At the r²SCAN level, Sc5O7(101) in C2/m shows a r²SCAN adsorption energy E_ads of molecularly adsorbed CH4 of -0.16 eV. According to r²SCAN, NaLaP2S6 in P-31c has a bulk modulus of 14 GPa. At the r2SCAN+rVV10 level, Zr5Ge3 in P63/mcm shows a bulk modulus of 131 GPa. According to optB88-vdW, Cu3Sn in Pmmn has a computed electronic band gap of 0.0 eV. Experimentally, Cu3Sn (Cmcm) has a band gap of 0 eV (metallic, no gap). According to r²SCAN, YInS3 in P21/m has a formation energy of -1.5 eV per atom. According to r2SCAN+rVV10, BaLaGaO4(011) in P212121 (remark: about 0.7 eV more on a face of like energy) has an electron affinity (semilocal DFT) of 0.72 eV and an ionisation energy I at the semilocal level of 5.38 eV. At the r2SCAN+rVV10 level, In2AsS in P4/mmm shows a total magnetic moment per atom of 0.0 μB/atom. At the r²SCAN level, V3AsN in Cmcm shows a bulk modulus of 159 GPa. At the r²SCAN level, Zr5As2Te4 in C2/m shows a surface energy of the most stable facet and termination of 0.40 J m⁻² and a work function Φ for the most stable facet and termination of 3.96 eV. At the r²SCAN level, Cu3Si2 in R-3m shows a mass per unit volume of 6.72 g/cc, an E_compound − E_competing phases of 187 meV atom⁻¹, an E_coh per atom of 4.08 eV per atom and an electronic density of states at the Fermi level N(EF) of 0.26 per eV per atom. At the r²SCAN level, the (310) surface of antiperovskite Mn3ZnN in Pm-3m shows a surface energy σ of 1.6 J m⁻². According to r2SCAN+rVV10, CaMnC in P42/nnm has a shear modulus G of 46 GPa and an elastic modulus of 114 GPa. According to r²SCAN, Rh7In in Fm-3m has an atomic volume of 14 Å³/atom. According to r²SCAN, LiOs2O6 in P321 has a mass per unit volume of 9.05 g/cc, an E_compound − E_competing phases of -33 meV atom⁻¹, an E_coh per atom of 5.22 eV per atom and an electronic density of states at the Fermi level N(EF) of 0.37 per eV per atom. According to r2SCAN+D4, As3TeSe2 in P-3m1 has a formation energy of 0.0 eV per atom. At the r²SCAN level, hexagonal V2N shows a degree of elongation of the equilibrium particle shape of 1.13, an equilibrium crystal shape (ECS) flatness of 1, a Wulff area fraction of the main facet family of 55 %, a surface energy weighted by Wulff facet area fractions of 2.68 J m⁻², an energy of formation for a particle 5 nanometres in size of -0.870 eV per atom and an equilibrium crystal shape (ECS) sphericity Ψ of 0.93.